Simulation summary

compound; space group; theory; remark; result; measured
(PCl3)(POBr3); P-1; r2SCAN+D4; -; ΔEf -0.9 eV per atom; -
promethium copper silicide PmCuSi; P63/mmc; DFT (r2SCAN); -; V/N 20 Å³ per atom; -
NbCoB; P4/nmm; DFT (r2SCAN); -; net magnetic moment μ 0.0 Bohr magnetons per atom; -
K2CrOF5; Cmcm; r2SCAN+U; -; calculated minimum direct energy gap 2.18 eV; -
rhombohedral Bi2Te3; -; r2SCAN+D4; -; V/N 36 Å³ per atom; volume = 33.95 Å³/atom (diffraction)
zirconium copper phosphide Zr2CuP; P21/m; DFT (PBEsol); -; V/N 18 Å³ per atom; -
lithium tin fluoride LiSnF3; R3m; DFT (r2SCAN); -; V/N 13 Å³ per atom; -
InAlSb2; I-42d; HSEsol; -; calculated band gap 1.4 eV; -
Mn-Fe-Al compound Mn5FeAl2; Amm2; r2SCAN+rVV10; -; net magnetic moment μ 0.6 Bohr magnetons per atom; -
lithium chromium oxide LiCr2O4; P4122; r2SCAN+U; -; "ρ 4.28 g/cm³; decomposition energy (negative if stable) 88 meV/atom"; -
molybdenum nitride Mo2N; Pnnm; DFT (PBE); -; net magnetic moment μ 0.0 Bohr magnetons per atom; -
AsCl5; Pmmn; rev-vdW-DF2; -; V/N 28 Å³ per atom; -
Pm2Ac2AsS2F2; R-3m; r2SCAN+rVV10; 4f moments left out; net magnetic moment μ 0.1 Bohr magnetons per atom; -
beryllium oxide BeO; P63/mmc; r2SCAN+rVV10; -; net magnetic moment μ 0.0 Bohr magnetons per atom; -
yttrium palladium silicide YPd2Si2; I4/mmm; DFT (r2SCAN); -; V/N 17 Å³ per atom; -
Li2GaGe; P63/mmc; DFT (r2SCAN); -; net magnetic moment μ 0.0 Bohr magnetons per atom; -